Calculated properties

We ran GW (G0W0@PBE) on marcasite-type FeSe2 in Pnnm (remark: doubtful) and found that its calculated band gap is 0.57 eV. Measurements on it find a band gap of 0.9 eV.

We ran r2SCAN on WC-type NW and found that its volume is 10.3 Å³ per atom. In the lab, it shows a volume of 10.23 Å³/atom (diffraction).

When S2Sb2Te in I4/mmm, no. 139 (4.5 GPa) is calculated with r2SCAN, the lattice constant a is 4.414 Å, the lattice constant c is 12.24 Å, the density is 6.063 g/cm³, the mean distance to the nearest neighbour is 2.804 Å, the shortest distance from Te to its first shell of neighbours is 3.526 Å and the longest distance from Te to its first shell of neighbours is 3.772 Å.

When AlAs3GaIn2Sb in Cm, no. 8 is calculated with PBEsol, the volume is 26.9 Å³ per atom.

We ran rev-vdW-DF2 on Se5Te3W4 in Cm, no. 8 ((100) biaxial strain, ε = +1.6%) (remark: doubtful) and found that its mean electron mass is 0.50 electron masses.

When AsI2RbSr2 in P-6m2, no. 187 is calculated with HSE06@PBE, the calculated band gap is 1.51 eV.

When LaLuAl2O6 in R32 is calculated with SevenNet-0 (machine-learned potential), the lowest optical phonon at the zone centre (negative if imaginary) is -128.0 cm⁻¹.

When SiZr in Fm-3m, no. 225 is calculated with PBEsol, the bulk modulus is 121 GPa.

When Cr3P2Ru3 in Pm, no. 6 (at the lattice parameters of Mo3Ru3P2) is calculated with LDA, the net moment is 0.00 μB per atom.

We ran rev-vdW-DF2 on NbWMo2S8 in Pmm2 and found that its volume is 18.1 Å³ per atom.

When NaSScTe in R3m, no. 160 (50% unlike-species pairs, R3m ordering) is calculated with PBE, the volume is 24.3 Å³ per atom.

When BiCoO2S in Pmm2, no. 25 (1.5 GPa) is calculated with optB88-vdW, the largest spin moment on one atom is 1.765 μB.